{"formula": "orthorhombic Ga1 In3 Te4", "sg": "Cmcm", "xc": "HISS", "calculated min. direct gap [eV]": 0.561, "hole effective mass (harmonic mean over directions) [mₑ]": 0.344}
{"formula": "hexagonal Al3 Cu1 Ni2 Y3", "sg": "P6̄2m", "xc": "r²SCAN", "resistivity ρ at 300 K [micro-ohm cm]": 29.7}
{"formula": "rhombohedral H6 Ir1 Y1", "sg": "R3̄m", "xc": "vdW-DF2", "V/N [A^3/atom]": 9.0}
{"formula": "rhombohedral Ca1 Lu1 S1 Se1", "sg": "R3m", "xc": "PET-MAD-S 1.6 (machine-learned potential)", "formation enthalpy [eV atom⁻¹]": -2.15}
{"formula": "trigonal Cl2 S1 Sr2", "sg": "P3̄m1", "xc": "r2SCAN+D3(BJ)", "remark": "doubtful: it relaxed to a cell whose proportions differ from the given one's by over 8%", "hole effective mass (harmonic mean over directions) [mₑ]": 1.307}
{"formula": "monoclinic Be1 Mg3 Te4", "sg": "Cm", "case": "-1.5% uniaxial strain along [010]", "xc": "SCAN+rVV10", "energy difference ΔE with respect to the unstrained lattice [meV atom⁻¹]": 1.049, "stress along the uniaxial loading direction (positive for tension) [GPa]": -0.737}
{"formula": "tetragonal Ni1 Pt1 Rh10", "sg": "I4/mmm", "xc": "vdW-DF2", "magnetic moment [μ_B/atom]": 0.12}
{"formula": "A15 Nb₃Au", "xc": "HSE", "density of states within about 0.2 eV of the Fermi energy [states/eV per atom]": 1.089}
{"formula": "ScSbSe3", "sg": "P21/m", "xc": "PET-OMAD-S+D3(BJ) (machine-learned potential)", "V/N [A^3/atom]": 24.3}
{"formula": "rhombohedral Cs1 Er1 S2", "sg": "R3̄m", "case": "+1.2% biaxial strain in the (0001) plane", "xc": "PBEsol+SOC", "magnetic moment [μ_B/atom]": 0.72}
{"formula": "triclinic In2 Mg1 S3 Se1", "sg": "P1", "case": "+1.2% uniaxial strain along [100]", "xc": "GGA-PBEsol", "lowest zone-center optical phonon frequency (negative if imaginary) [cm^-1]": 74.77, "mean high-frequency relative permittivity": 5.896, "orientationally averaged refractive index in the long-wavelength limit": 2.428}
{"formula": "CsSrH2F", "sg": "P4/mmm", "case": "at 1.5 GPa", "xc": "HSE", "calculated E_g [eV]": 3.71}
{"formula": "hexagonal Cu2 Ge1 Pr2 Sn1", "sg": "P6̄m2", "xc": "r²SCAN", "V/N [A^3/atom]": 23.2}
{"formula": "rhombohedral Pb5 S3 Se2", "sg": "R3̄m", "xc": "optB88-vdW", "Hill shear modulus [GPa]": 28.58, "Young's modulus (Voigt–Reuss–Hill average) [GPa]": 71.71, "single-crystal elastic constant C11 [GPa]": 84.66, "single-crystal elastic constant C12 [GPa]": 25.56, "single-crystal elastic constant C13 [GPa]": 36.06}
{"formula": "trigonal Ba2 H2 S1", "sg": "P3̄m1", "case": "at 3 GPa", "xc": "DD-r2SCANH", "calculated E_g [eV]": 3.88}
{"formula": "monoclinic Hg1 Mg1 O3 Zn1", "sg": "P2/m", "xc": "r²SCAN", "V/N [A^3/atom]": 11.9}
{"formula": "spinel CdGa₂O₄", "xc": "r²SCAN", "V/N [A^3/atom]": 11.4}
{"formula": "tetragonal Co1 Rh5", "sg": "P4/mmm", "case": "at 6 GPa", "xc": "BLYP+SOC", "density of states within about 0.4 eV of the Fermi energy [states/eV per atom]": 1.374, "largest atomic spin magnetic moment [μB]": 1.336, "maximum absolute m_orb over all atomic sites [μB]": 0.065}
{"formula": "Ca2AlTaO6", "sg": "Fm-3m", "xc": "DFT-LDA", "formation enthalpy [eV atom⁻¹]": -3.46}
{"formula": "rhombohedral O3 Sn1 Sr1", "sg": "R3̄", "xc": "PET-OMAD-S (machine-learned potential)", "lowest zone-center optical phonon frequency (negative if imaginary) [cm^-1]": 126.6, "isotropic average of the lattice thermal conductivity tensor at 300 K [W/(m K)]": 7.009, "κ_ph(300 K) perpendicular to the c axis [W/(m K)]": 7.560, "c-axis phonon thermal conductivity κ_ph at T = 300 K [W/(m K)]": 5.906, "average lattice thermal conductivity of the isotopically pure crystal at 300 K [W/(m K)]": 7.063, "observed": "O3 Sn1 Sr1 (Pnma): thermal conductivity 4.5 W/(m K) (polycrystal, 295 K)"}
{"formula": "monoclinic Ga1 In1 S2", "sg": "Cm", "case": "on the lattice of InGaSe2", "xc": "rev-vdW-DF2", "calculated E_g [eV]": 1.16}
{"formula": "orthorhombic Be1 Cd1 Se1 Te1", "sg": "Pmm2", "xc": "GGA-PBEsol", "calculated E_g [eV]": 0.99}
{"formula": "hexagonal Ga1 Hf2 P1", "sg": "P6₃/mmc", "xc": "r²SCAN", "remark": "doubtful", "formation enthalpy [eV atom⁻¹]": -0.91}
{"formula": "CsRbPtH2", "sg": "R3m", "xc": "GGA-PBEsol", "static relative permittivity": 6.2}
{"formula": "tetragonal Ir1 Ti2 V2", "sg": "I4/mmm", "xc": "GAM", "V/N [A^3/atom]": 14.7}
{"formula": "tetragonal Ni2 Si2 Zr1", "sg": "I4/mmm", "case": "-1.2% biaxial strain in the (001) plane", "xc": "GGA-PBEsol", "density of states within about 0.2 eV of the Fermi energy [states/eV per atom]": 0.639, "energy difference ΔE with respect to the unstrained lattice [meV atom⁻¹]": 2.979, "mean in-plane stress σ_∥ (positive = tensile) [GPa]": -2.958}
{"formula": "Au3Al", "sg": "Imm2", "xc": "EAM (force field)", "remark": "doubtful: it relaxed to a cell whose proportions differ from the given one's by over 8%", "lowest zone-center optical phonon frequency (negative if imaginary) [cm^-1]": 48.00}
{"formula": "trigonal La3 P2 S1", "sg": "P3̄m1", "xc": "MACE-MPA-0 (machine-learned potential)", "Hill shear modulus [GPa]": 44.08, "Young's modulus (Voigt–Reuss–Hill average) [GPa]": 110.3, "single-crystal elastic constant C11 [GPa]": 133.3, "single-crystal elastic constant C12 [GPa]": 42.08, "single-crystal elastic constant C13 [GPa]": 51.02, "single-crystal elastic constant C33 [GPa]": 110.7}
{"formula": "TlGa3Al2Sb6", "sg": "P3m1", "xc": "r²SCAN", "formation enthalpy [eV atom⁻¹]": -0.16}
{"formula": "trigonal Cd1 Cl6 Cs1 Tl1", "sg": "P312", "case": "-0.75% biaxial strain in the (0001) plane", "xc": "r²SCAN", "lowest zone-center optical phonon frequency (negative if imaginary) [cm^-1]": 44.17, "mean high-frequency relative permittivity": 2.760, "orientationally averaged refractive index in the long-wavelength limit": 1.661}
{"formula": "Hf₂BSe MAX phase", "xc": "GGA-PBEsol", "V/N [A^3/atom]": 16.4}
{"formula": "full-Heusler ZrRu₂Sn", "xc": "PET-OMat-S (machine-learned potential)", "V/N [A^3/atom]": 16.9}